{"formula": "monoclinic gadolinium oxide", "sg": "C2/m, monoclinic", "xc": "HSE06", "theoretical widest DOS gap near the Fermi level EF [eV]": 5.066, "theoretical energy gap between occupied and unoccupied states [eV]": 5.066, "largest single-site spin moment (m_max) [Bohr magnetons]": 6.931, "expt.": "optical gap 5.1 eV (roughly, at an unstated temperature, by electron energy-loss spectroscopy, on a thinned polycrystal)"}
{"formula": "corundum-type indium sulfide", "case": "Se_{S} defect, on 1 of 24 sublattice sites", "xc": "HISS", "theoretical widest DOS gap near the Fermi level EF [eV]": 1.901, "theoretical energy gap between occupied and unoccupied states [eV]": 1.901, "expt.": "undoped In2S3 (β, I41/amd): band gap 2.0 eV (direct)"}
{"formula": "wurtzite magnesium telluride", "sg": "P63mc, hexagonal", "case": "Ru_{Mg} defect, on 1 of 18 sublattice sites", "xc": "HSE06", "theoretical widest DOS gap near the Fermi level EF [eV]": 1.166, "theoretical energy gap between occupied and unoccupied states [eV]": 1.166, "cell spin magnetic moment [Bohr magnetons]": 2, "largest single-site spin moment (m_max) [Bohr magnetons]": 1.499, "expt.": "undoped MgTe (β, wurtzite, P63mc): band gap 3.49 eV (direct)"}
{"formula": "ZrS2 (zirconium disulfide)", "case": "Se_{S} defect in a sheet, 5.56% Se-doped", "xc": "GFN1-xTB (tight binding)", "theoretical widest DOS gap near the Fermi level EF [eV]": 1.011, "theoretical energy gap between occupied and unoccupied states [eV]": 1.011}
{"formula": "rock-salt scandium nitride", "case": "Li_{Sc} defect, on 1 of 16 sublattice sites", "xc": "HSE06", "theoretical widest DOS gap near the Fermi level EF [eV]": 1.174, "theoretical energy gap between occupied and unoccupied states [eV]": 0.000, "expt.": "undoped ScN (Fm-3m): band gap 0.9 eV"}
{"formula": "NaNiAsO4", "sg": "R-3, rhombohedral", "case": "Mo_{As} defect, on 1 of 6 sublattice sites", "xc": "HISS", "remark": "doubtful", "theoretical widest DOS gap near the Fermi level EF [eV]": 2.962}
{"formula": "In4Al3P4As3", "sg": "P1, triclinic", "case": "neutral V_{As} defect (next to 3 Al and 1 In), 28-atom simulation cell", "xc": "r²SCAN+D3(BJ)", "theoretical widest DOS gap near the Fermi level EF [eV]": 0.752}
{"formula": "SiSSe", "sg": "C2/m", "case": "As substituting for S, 6.25% As", "xc": "GW (G0W0@r²SCAN)", "theoretical widest DOS gap near the Fermi level EF [eV]": 2.228, "theoretical energy gap between occupied and unoccupied states [eV]": 2.228}
{"formula": "Mg3Ga2SnO8", "sg": "Cm", "xc": "r²SCAN+D3(BJ)-ATM", "theoretical widest DOS gap near the Fermi level EF [eV]": 3.096, "theoretical energy gap between occupied and unoccupied states [eV]": 3.096}
{"formula": "Mg4Zn3O7", "sg": "Imm2, orthorhombic", "case": "Cl_{O} defect (site 2 of 7), 7.14% Cl-doped", "xc": "PBEsol", "theoretical widest DOS gap near the Fermi level EF [eV]": 1.478, "theoretical energy gap between occupied and unoccupied states [eV]": 0.000}
{"formula": "thortveitite-type indium germanate", "case": "Ag_{In} defect, on 1 of 6 sublattice sites", "xc": "HSE06", "theoretical widest DOS gap near the Fermi level EF [eV]": 1.801, "theoretical energy gap between occupied and unoccupied states [eV]": 1.620, "expt.": "undoped In2Ge2O7 (C2/m): band gap 4.43 eV"}
{"formula": "Cs2BaSn2S4", "sg": "C2/m", "case": "neutral S vacancy (6-fold site), 27-atom cell", "xc": "DD-r²SCANH", "theoretical widest DOS gap near the Fermi level EF [eV]": 1.547, "theoretical energy gap between occupied and unoccupied states [eV]": 1.547}
{"formula": "RaCa2Sb2", "sg": "P-3m1, trigonal", "case": "Sn_{Sb} defect, on 1 of 12 sublattice sites", "xc": "HSE06", "theoretical widest DOS gap near the Fermi level EF [eV]": 0.727, "theoretical energy gap between occupied and unoccupied states [eV]": 0.679, "cell spin magnetic moment [Bohr magnetons]": 1, "largest single-site spin moment (m_max) [Bohr magnetons]": 0.269}
{"formula": "HgSe (mercury selenide)", "sg": "Pnma, orthorhombic", "case": "neutral Hg_{i} defect, 32-atom simulation cell", "xc": "PBE0", "remark": "doubtful: the step to a band edge, which was taken from another method's bands, may not hold here", "theoretical widest DOS gap near the Fermi level EF [eV]": 1.208, "theoretical energy gap between occupied and unoccupied states [eV]": 1.208, "expt.": "undoped HgSe (F-43m): band gap 0.0 eV (zero-gap material)"}
{"formula": "FeSi-type RuGe", "case": "Cd_{Ru} defect, on 1 of 16 sublattice sites", "xc": "revPBE0", "remark": "doubtful", "theoretical widest DOS gap near the Fermi level EF [eV]": 1.151, "theoretical energy gap between occupied and unoccupied states [eV]": 1.151, "expt.": "undoped RuGe (B20 cubic, P213): band gap 0.15 eV (ceramic, electrical resistivity)"}
{"formula": "ordered SnGe0.5Si1.5N4", "sg": "R3m, rhombohedral", "case": "neutral V_{Sn} defect (4-fold site), 28-atom simulation cell", "xc": "HSE06", "remark": "doubtful: the moment doesn't fit the electron count, so bands are partly filled on this k-mesh", "theoretical widest DOS gap near the Fermi level EF [eV]": 0.542, "theoretical energy gap between occupied and unoccupied states [eV]": 0.000, "cell spin magnetic moment [Bohr magnetons]": 1.5, "largest single-site spin moment (m_max) [Bohr magnetons]": 0.565}
{"formula": "WTe2 (tungsten ditelluride)", "case": "Bi_{Te} defect in a sheet, on 1 of 24 sublattice sites", "xc": "HSE06", "theoretical widest DOS gap near the Fermi level EF [eV]": 1.301, "theoretical energy gap between occupied and unoccupied states [eV]": 0.000}
{"formula": "γ-H4NI", "case": "S_{I} defect, on 1 of 8 sublattice sites", "xc": "HSE06+D3", "remark": "doubtful", "theoretical widest DOS gap near the Fermi level EF [eV]": 2.310}
{"formula": "BeTe", "sg": "F-43m", "case": "Sn substituting for Te, 1 in 27", "xc": "r²SCAN0", "remark": "doubtful: the k-mesh, or the interpolation on it, may be too coarse", "theoretical widest DOS gap near the Fermi level EF [eV]": 1.073, "theoretical energy gap between occupied and unoccupied states [eV]": 1.073, "expt.": "undoped BeTe (F-43m): band gap 2.8 eV (indirect)"}
{"formula": "Cs4Fe2O5", "sg": "C2/c, monoclinic", "case": "neutral V_{O} defect (site 2 of 3), 44-atom simulation cell", "xc": "HSEsol", "remark": "not the ground state", "theoretical widest DOS gap near the Fermi level EF [eV]": 1.675, "theoretical energy gap between occupied and unoccupied states [eV]": 1.675, "cell spin magnetic moment [Bohr magnetons]": 38, "largest single-site spin moment (m_max) [Bohr magnetons]": 3.851}
{"formula": "Rb2NaAs", "sg": "P63/mmc", "case": "Ge substituting for As, 1 in 8", "xc": "HSE06", "remark": "doubtful: the cells may be in different spin or electronic states, so their differences needn't come from the stated change", "theoretical widest DOS gap near the Fermi level EF [eV]": 0.213}
{"formula": "SrAg2Te2", "sg": "I4/mmm", "xc": "r2SCAN", "theoretical widest DOS gap near the Fermi level EF [eV]": 0.976, "theoretical energy gap between occupied and unoccupied states [eV]": 0.976}
{"formula": "MgAl2O4", "sg": "Cmcm", "case": "Ge substituting for Mg, 1 in 6", "xc": "HSE06", "theoretical widest DOS gap near the Fermi level EF [eV]": 4.654, "theoretical energy gap between occupied and unoccupied states [eV]": 4.654}
{"formula": "MgAg2SnTe4", "sg": "I-4, tetragonal", "case": "Si_{Sn} defect, on 1 of 5 sublattice sites", "xc": "PBEsol", "theoretical widest DOS gap near the Fermi level EF [eV]": 0.303, "theoretical energy gap between occupied and unoccupied states [eV]": 0.303}